First-principles data

DFT (PBEsol) predicts that the point defect Ba_K in cubic Rb2KFeF6 (1 in 4) (remark: doubtful) has a calculated largest Eg near the Fermi energy of 1.636 eV.
PBE0 gives tetragonal WO3 (P4/ncc) a calculated largest Eg near the Fermi energy of 2.831 eV and a calculated gap between the highest occupied and lowest unoccupied levels of 2.831 eV. As measured, WO3 (phase not stated) has a band gap of 2.8 eV (orthorhombic).
DFT (PBEsol) gives a freestanding sheet of GaTe a calculated largest Eg near the Fermi energy of 1.471 eV and a calculated gap between the highest occupied and lowest unoccupied levels of 1.471 eV.
DFT (PBEsol) gives a neutral Ga vacancy in Sr2GaSbO6 (P4/mbm) (40-atom cell) (remark: doubtful: the moment doesn't fit the electron count, so bands are partly filled on this k-mesh) a calculated largest Eg near the Fermi energy of 1.764 eV and a calculated gap between the highest occupied and lowest unoccupied levels of 0.000 eV. Measurements on undoped Sr2GaSbO6 (B-site ordered tetragonal double perovskite, I4/m) find a band gap of 3.83 eV (powder, 300 K, diffuse reflectance).
DFT (PBEsol) gives the point defect F_O (site 3 of 4) in Cd4GeSiO8 (P3m1) (6.25% F) a calculated largest Eg near the Fermi energy of 0.799 eV and a calculated gap between the highest occupied and lowest unoccupied levels of 0.000 eV.
DFT (PBEsol) predicts that the neutral point defect Vac_Ba in Ba2OS (R-3m) (28-atom cell) has a calculated largest Eg near the Fermi energy of 2.283 eV and a calculated gap between the highest occupied and lowest unoccupied levels of 0.000 eV.
DFT (PBEsol) predicts that InGa2Al3N6 (P3m1) has a calculated largest Eg near the Fermi energy of 1.006 eV and a calculated gap between the highest occupied and lowest unoccupied levels of 1.006 eV.
HSE06 hybrid DFT gives Cd2SSe (P3m1) a calculated largest Eg near the Fermi energy of 1.679 eV and a calculated gap between the highest occupied and lowest unoccupied levels of 1.679 eV.
DFT-LDA predicts that Cl substituting for Se in CdZnSSe (R3m) (1 in 7) has a calculated largest Eg near the Fermi energy of 1.032 eV and a calculated gap between the highest occupied and lowest unoccupied levels of 0.000 eV. In experiments on Cd0.5Zn0.5S0.5Se0.5 (wurtzite, P63mc), the band gap is 2.43 eV (film, 300 K, optical transmission).
PBE0 gives γ-GaSe (R3m) a calculated largest Eg near the Fermi energy of 2.055 eV and a calculated gap between the highest occupied and lowest unoccupied levels of 2.055 eV. In experiments on it, the band gap is 2.0 eV.
DFT (PBEsol) predicts that Ge6S3Se2Te (P3m1) has a calculated largest Eg near the Fermi energy of 0.261 eV and a calculated gap between the highest occupied and lowest unoccupied levels of 0.261 eV.
HSE06 hybrid DFT gives the point defect Cd_Au in I-AuBr (I4_1/amd) (6.25% Cd) a calculated largest Eg near the Fermi energy of 1.118 eV, a calculated gap between the highest occupied and lowest unoccupied levels of 0.496 eV, a total spin magnetic moment of the cell of 1 Bohr magnetons and a largest local magnetic moment (spin contribution) of 0.190 Bohr magnetons.